Simulation summary

Task: estimate the r²SCAN result for tetragonal LaAgOTe [P4/nmm].
Answer: mean atomic volume 22.4 Å³ per atom

Task: estimate the HSE06 result for rhombohedral ZnAlAsS [R3m].
Answer: mean atomic volume 21.5 Å³ per atom

When NaCuO2 (C2/m) is measured, the volume is 11.45 Å³/atom (diffraction).
Q: What does r2SCAN+U give for monoclinic sodium cuprate(III) (NaCuO2) [C2/m]?
A: The mean atomic volume is 11.3 Å³ per atom.

Task: estimate the HSE06 result for tetragonal La2PbO [P4/nmm].
Answer: mean atomic volume 26.8 Å³ per atom

In experiments on CaGaGe (P63/mmc), the volume is 22.31 Å³/atom (diffraction).
Q: What does r²SCAN give for hexagonal CaGaGe [P6_3/mmc]?
A: The mean atomic volume is 22.1 Å³ per atom.

Q: What does r²SCAN give for tetragonal CuMg2InSe4 [I-4]?
A: The mean atomic volume is 25.4 Å³ per atom.

Task: estimate the r2SCAN+U result for normal spinel cobalt gallate.
Answer: mean atomic volume 10.4 Å³ per atom

Q: What does r2SCANh give for tetragonal AgAlGeSe4 [I-4]?
A: The mean atomic volume is 25.4 Å³ per atom.

Task: estimate the r2SCAN+rVV10 result for Cs2TlCaBr6 [Fm-3m].
Answer: mean atomic volume 37.5 Å³ per atom

Q: What does r²SCAN give for trigonal In7Sn2 [P-31m]?
A: The mean atomic volume is 26.6 Å³ per atom.

Task: estimate the r2SCAN+rVV10 result for trigonal Cd2SeS [P3m1].
Answer: mean atomic volume 26.7 Å³ per atom

Q: What does HSE06+D3 give for orthorhombic (CH3NH3)2HgI4 [Cmce]?
A: The mean atomic volume is 17.3 Å³ per atom.

Q: What does r2SCAN+rVV10 give for TlSbF6 [R-3]?
A: The mean atomic volume is 15.4 Å³ per atom.

In the lab, PoO2 (Fm-3m) shows a volume of 14.93 Å³/atom (diffraction).
Task: estimate the B3LYP result for cubic polonium dioxide (PoO2) [Fm-3m].
Answer: mean atomic volume 13.8 Å³ per atom

Q: What does r²SCAN give for Tc8Co [I4/mmm]?
A: The mean atomic volume is 13.9 Å³ per atom.

Q: What does r2SCAN+U give for Li8CoO6 [P63cm]?
A: The mean atomic volume is 9.3 Å³ per atom.